Calculated properties

Formula & Space group & System & Method & Remark & Result & observed \\
\hline
yttrium fluoride (YF3) & P-3c1 & Cd on the Y site (CdY) & r²SCAN, against HSE06's band edges & - & donor depth below E_c 9.53 eV & - \\
MoO6TeZn(0 0 1) slab & P2_12_12 & - & r2SCAN meta-GGA & on (001), next to Mo and O & dissociative adsorption barrier of gas-phase H2 (r2SCAN) 1.56 eV; DFT-r2SCAN energy of side-by-side H2 dissociation products 1.21 eV; H2 dissociation TS energy (r2SCAN) 1.56 eV & - \\
weberite calcium pyroantimonate & - & - & r2SCAN meta-GGA & - & volume 12.7 A^3/atom & Ca2Sb2O7 (Fd-3m): volume = 12.27 Å³/atom (diffraction) \\
Al3Nb2Pt & P6_3/mmc & - & r²SCAN+rVV10 & - & heat of formation -0.76 eV/atom & - \\
ScNiSi & Pnma & - & r²SCAN+rVV10 & - & heat of formation -0.92 eV/atom & - \\
MnFeB & Fmmm & (111) surface & r2SCAN meta-GGA & - & surface energy per unit area 2.48 J m⁻² & - \\
O5PaTa & C2/c & - & r2SCAN meta-GGA & - & volume 14.2 A^3/atom & - \\
AgHf2(3 2 1) slab & I4/mcm & - & r²SCAN+rVV10 & - & workfunction 3.90 eV & - \\
BeCu2GeTe4 & I-4 & neutral vacant Te site (VTe), tellurium-rich environment & HSE06 hybrid DFT & - & formation energy 1.97 eV & - \\
NbSbSi(0 0 1) slab & P4/nmm & - & r2SCAN meta-GGA & - & workfunction 4.89 eV & - \\
Hf2In(1 1 2) slab & I4/mcm & - & r²SCAN+rVV10 & - & workfunction 4.03 eV & - \\
MnSiZr & Pnma & - & r2SCAN meta-GGA & - & elongation ratio of the Wulff shape 1.031; particle flatness (Wulff model) 1; proportion of the equilibrium particle surface occupied by the dominant facet type 33 %; Wulff-averaged surface energy 2.03 J m⁻²; formation energy of a 5 nm nanoparticle -0.509 eV/atom; degree of sphericity of the equilibrium crystal habit 0.95 & - \\
B2CaO6Ti & R-3 & neutral vacant O site (VO) & HSE06 hybrid DFT & - & vacancy-induced change in total magnetic moment 0.00 Bohr magnetons & - \\
Co4La3Si4 & I-43m & - & r2SCAN meta-GGA & - & heat of formation -0.60 eV/atom & - \\
In4P4SZn & R3m & Fe on the In site (FeIn) & r²SCAN+rVV10, against HSE06's band edges & - & acceptor charge transition level referenced to the VBM 0.59 eV; deepest defect level measured from the nearest band edge 0.59 eV & - \\
zirconium monobromide (ZrBr) & R-3m & (0001) surface, slab: large & r²SCAN+D4 & - & E_ads of OOH (this calculation's functional) 5.21 eV & - \\